Calculated properties

Compound  Space group  System  Method  Remark  Result  expt.
Ga2Al3P2As3  Imm2  -  PBE+D3  -  electron effective mass m* 0.23 m0  -
tetragonal PbTiO3  -  substitutional nitrogen on the oxygen site (1-fold site), 16.7% N-doped, under +0.5% (001) epitaxial strain  PBE  doubtful: the moment doesn't fit the electron count, so bands are partly filled on this k-mesh  cell spin magnetic moment 0.600 Bohr magnetons; maximum site-projected spin moment 0.320 Bohr magnetons  -
ε-Au3In  -  (100) surface, d_slab = 7.1 Å  LDA (VWN)  -  electronic density of states near the Fermi level (within about 0.2 eV) 0.434 states/eV per atom  -
InAlP2  R3m  -  PBE  -  theoretical largest eigenvalue gap in the neighborhood of the Fermi level 1.198 eV; theoretical electronic gap between occupied and empty levels 1.198 eV  Al0.5In0.5P (alloy, F-43m): smallest direct gap 2.61 eV (film, 6e+17 carriers per cm³, p-type cladding layer in laser structure, photoreflectance)
Ta2O5  Cm  -  r²SCAN  -  ΔHf -3.03 eV per atom  Ta2O5 (phase not stated): formation enthalpy -489 kcal/mol (298 K)
Ru3Pt  Imm2  (100) surface, d_slab = 6.8 Å  r²SCAN  -  E_surf 3.05 J m⁻²  -
In3GaP4  P1  neutral phosphorus vacancy defect (site 2 of 4), calculated in a cell of 32 atoms  PBE+D3(BJ)  -  theoretical largest eigenvalue gap in the neighborhood of the Fermi level 0.844 eV; theoretical electronic gap between occupied and empty levels 0.000 eV  In0.75Ga0.25P (P63mc): band gap 1.6 eV (nanostructure, 10 K, photoluminescence assigned to band-to-band emission)
BaNCSCl  P21/m  -  PBEsol+D3  -  theoretical Eg 4.01 eV  -
Sr2HfRuO6  I4/m  substitutional chlorine on the oxygen site (6-fold site), dopant: Cl, 16.7%  PBEsol  -  cell spin magnetic moment 0.922 Bohr magnetons; maximum site-projected spin moment 0.523 Bohr magnetons  -
Mg3SiGe2N3P3  P31m  -  MACE-MPA-0 (machine-learned potential)  -  G_VRH 41.13 GPa; Young's modulus E in the Hill approximation 108.6 GPa; Γ-point frequency of the computational cell's topmost phonon branch 845.4 cm^-1; Poisson's ratio νH in the Hill approximation 0.321; aggregate compressional wave velocity VP 6.926 km s⁻¹; aggregate shear-wave velocity VS 3.558 km s⁻¹  -
Al2PAs  R3m  (11-20) surface, d_slab = 9.9 Å  r²SCAN  -  EA 4.62 eV  -
MgSiO3  R3c  (11-20) surface, d_slab = 7.3 Å  PBEsol+D3(BJ)  -  EA 3.03 eV  -
InGa2P2As  Imm2  -  PBEsol  -  G_VRH 41.45 GPa; Young's modulus E in the Hill approximation 104.6 GPa  -
Mg2Pr  I41/amd  -  PBE  -  electronic density of states near the Fermi level (within about 0.4 eV) 2.306 states/eV per atom; spin polarization P close to the Fermi level 61.19 %; maximum site-projected spin moment 2.373 Bohr magnetons  Mg2Pr (Fd-3m): ordered moment 2 μB (for Pr, neutron powder diffraction)
NbSSe  -  sheet  r²SCAN  -  electronic density of states near the Fermi level (within about 0.4 eV) 0.695 states/eV per atom  -
cubic Cs2SnBr6  -  -  PET-OMat-S (machine-learned potential)  -  ΔHf -1.41 eV per atom  -